Calculated properties

- 3R-WS2 (R3m), sheet, 1 layer: rev-vdW-DF2 conduction band minimum below the vacuum level 3.96 eV
- Ti2Sn3S10 (C2/m), ultrathin sheet, 1-layer slab: vdW-DF-cx conduction band minimum below the vacuum level 5.59 eV
- InGaNSb(11-20) surface (P3m1), t_film = 3.9 Å: GGA-PBEsol conduction band minimum below the vacuum level 3.59 eV
- BiSbSe3 (R3m), sheet, 2 layers: HSE (remark: doubtful) conduction band minimum below the vacuum level 5.02 eV
- La3SiI5(010) surface (P-1), t_film = 8.7 Å: r²SCAN conduction band minimum below the vacuum level 3.30 eV
- ZrTiO4 (Pmc21), (110) surface, 10.7 Å film: GGA-PBE conduction band minimum below the vacuum level 4.17 eV
- SnS(010) surface (Pnma), t_film = 6.0 Å: MS2 conduction band minimum below the vacuum level 4.29 eV; vs experimental value: SnS (Pnma): electron affinity 3.65 eV (single crystal, 300 K, XPS and IPES)
- In2SeS (P3m1), sheet, 3 layers: revPBE+D3(BJ) (remark: doubtful) conduction band minimum below the vacuum level 4.59 eV
- Nb2O5(010) surface (Pmmn), t_film = 6.4 Å: GGA-PBEsol conduction band minimum below the vacuum level 4.02 eV; vs experimental value: Nb2O5 (phase not stated): electron affinity 4.25 eV
- InGaS2 (R3m), ultrathin sheet, 4 monolayers: HSE06@PBE (remark: doubtful) conduction band minimum below the vacuum level 5.21 eV
- antifluorite Li2S(110) surface (Fm-3m), t_film = 4.0 Å: rSCAN conduction band minimum below the vacuum level 1.70 eV
- WMoS2Se2 (Cm), ultrathin sheet, 3 monolayers: LDA conduction band minimum below the vacuum level 4.33 eV
- MgZn4O5(110) surface (I4/mmm), t_film = 6.4 Å: B3LYP conduction band minimum below the vacuum level 2.91 eV; vs experimental value: Zn0.8Mg0.2O (P63mc): electron affinity 3.7 eV (film, UPS and UV-vis Tauc gap)
- GeAs, ultrathin sheet: r²SCAN conduction band minimum below the vacuum level 3.69 eV
- SnGeSTe (Cm), (010) surface, 6.3 Å film: GGA-PBEsol conduction band minimum below the vacuum level 4.21 eV
- Ge2SSe (Pmc21), ultrathin sheet, 3 monolayers: rev-vdW-DF2 (remark: doubtful) conduction band minimum below the vacuum level 3.69 eV
- Sb4S3Te3(010) surface (Cm), t_film = 8.2 Å: GGA-PBEsol conduction band minimum below the vacuum level 4.10 eV
- PbSn4Se5(100) surface (I4/mmm), t_film = 8.5 Å: GGA-PBEsol conduction band minimum below the vacuum level 3.87 eV
- GaAlSb2 (R3m), (11-20) surface, 4.4 Å film: GGA-PBE conduction band minimum below the vacuum level 3.81 eV
- YPaO4(110) surface (I41/amd), t_film = 7.5 Å: optB86b-vdW conduction band minimum below the vacuum level 2.21 eV
- 1T-SnSe2 (P-3m1), ultrathin sheet, 1-layer slab: r2SCAN+rVV10 conduction band minimum below the vacuum level 5.26 eV; vs experimental value: SnSe2 (P-3m1): electron affinity 5.18 eV (n-type)
- SiS2 (Pa-3), (001) surface, 8.5 Å film: HSE (remark: doubtful: the cells may differ in a second way, such as a distortion that only some of them made, so their differences needn't come from the stated change) conduction band minimum below the vacuum level 3.39 eV
- chalcopyrite AgInTe2(110) surface, t_film = 4.5 Å: GGA-PBEsol conduction band minimum below the vacuum level 3.85 eV
- 4H-SnS2 (P63mc), sheet, 2 layers: RPBE+D3 conduction band minimum below the vacuum level 5.12 eV; vs experimental value: SnS2 (P-3m1): electron affinity 4.16 eV (single crystal, 300 K, slight surface contamination, possible band bending, XPS and IPES)
- SnZnSe2 (R3m), ultrathin sheet, 1-layer slab: LDA (remark: doubtful) conduction band minimum below the vacuum level 5.15 eV
- Bi3SbTe6 (Pm), sheet, 2 layers: PBE+D3(BJ) (remark: doubtful) conduction band minimum below the vacuum level 4.41 eV
- Pb5SSe2Te2(11-20) surface (R3m), t_film = 8.8 Å: GGA-PBEsol conduction band minimum below the vacuum level 3.79 eV
- ZnSiO3(100) surface (C2/m), t_film = 11.8 Å: HSE06@PBE conduction band minimum below the vacuum level 4.47 eV
- InAlN2 (P3m1), (11-20) surface, 8.3 Å film: r²SCAN conduction band minimum below the vacuum level 4.26 eV
- ilmenite NaSbO3(10-11) surface, t_film = 4.5 Å: r²SCAN conduction band minimum below the vacuum level 3.88 eV
- BeZnSe2(11-20) surface (P3m1), t_film = 5.8 Å: HSE06@PBE conduction band minimum below the vacuum level 3.24 eV
- WMoO6 (Pmn21), ultrathin sheet, 2 monolayers: GGA-PBE conduction band minimum below the vacuum level 7.01 eV